GGA-PBEsol predicts that fluorite-type magnesium fluoride [Fm3̄m] has a calculated direct band gap of 6.960 eV. Experiment gives MgF2 (P42/mnm) a band gap of 12.4 eV (reflectance).